First-principles data

crystal & space group & system & functional & volume [Å³ per atom] & experimental value \\
\hline
C8H5ClN4 & No. 2 & +0.5% (001) biaxial strain & r²SCAN+D3(BJ) & 11.1 & unstrained C8H5ClN4 (P-1): volume 11.48 Å³/atom (187 K, diffraction) \\